Simulation summary

MACE-MPA-0 (machine-learned potential) predicts that Hf4PtPd in P4/mmm (+1.5% biaxial (001) strain at constant perpendicular cell length) has a strain energy per atom of 9.364 meV per atom and an average in-plane stress (σ_xx + σ_yy)/2 (tensile > 0) of 4.988 GPa.
r²SCAN gives Ag2HgGeS2Te2 in C2 a volume of 27.5 Å^3/atom.
PBEsol predicts that Rb3NbSeTe3 in R3m (remark: doubtful) has a static dielectric constant of 9.2.
HSE06 predicts that Sr2TaNbN2O4 in P4cc (under 7.5 GPa pressure) has a relative volume change of -4.834 %.
r2SCAN+SOC predicts that Sc3CrN in Pm-3m (remark: not the ground state) has a net spin moment of 1.10 μB per atom.
optB88-vdW predicts that Ti2PdNiSi4 in Pm (remark: doubtful: it includes the strain energy of another functional's geometry) has an E_form of -0.38 eV per atom.
r²SCAN gives LaCo2Zn2 in I4/mmm a stiffness matrix element C33 of 164.3 GPa, a stiffness matrix element C44 of 40.65 GPa, a Poisson's ratio ν_H in the Hill approximation of 0.359, a longitudinal sound velocity v_l (polycrystalline) of 4.365 km s⁻¹, a shear sound speed (polycrystalline) of 2.050 km s⁻¹ and an elastic-constant Debye temperature T_D of 268.8 K.
PBEsol predicts that NaIn2Br3 in C2/m (C2 configuration, 50% heteroatomic pairs) (remark: doubtful: it relaxed to a cell whose proportions differ from the given one's by over 8%) has a hole effective mass (harmonic mean over directions) of 0.545 mₑ, a VRH shear modulus G of 7.04 GPa, a Young's modulus (Voigt–Reuss–Hill average) of 18.85 GPa, an ω_max(Γ) of the simulation cell of 140.9 cm^-1, an energy relative to the ordered Immm structure of 0.640 meV per atom and a Poisson's ratio ν_H in the Hill approximation of 0.339.
PBEsol gives In3PAs2 in Imm2 (biaxial ε_∥ = -0.8%, (001) plane) a volume of 27.1 Å^3/atom.
PBEsol predicts that Sb2O3 in Pccn has a lowest optical phonon frequency at Γ (imaginary shown as negative) of 27.01 cm^-1, an average ε_∞ of 5.728 and a polarization-averaged long-wavelength refractive index of 2.393. Experimentally, it has a refractive index of 2.35 (valentinite, at 589 nm, anisotropic crystal).
optB86b-vdW+U+SOC predicts that hexagonal gadolinia (biaxial ε_∥ = +0.5%, (10-10) plane) has a net spin moment of 2.78 μB per atom.
PBEsol predicts that DyCu2Si2 in I4/mmm (under uniaxial strain of -1% in the [001] direction) has a mean lateral strain ε_lat of 0.331 %.
GFN1-xTB (tight binding) predicts that BiTe (bismuth monotelluride) in Fm-3m has a volume of 30.6 Å^3/atom. Experimentally, BiTe (Fm-3m) has a volume of 33.85 Å³/atom (diffraction).
r²SCAN predicts that NiV2Si2 in P4/mbm has a DOS near E_F (about ±0.2 eV) of 0.850 states/eV per atom.
MACE-MPA-0 (machine-learned potential) gives W3FeCo4 in I4/mmm an E_form of 0.04 eV per atom.
PBEsol predicts that Cr3Pt in Pm-3m (remark: without LO-TO splitting) has a top zone-centre optical mode of 277 cm^-1.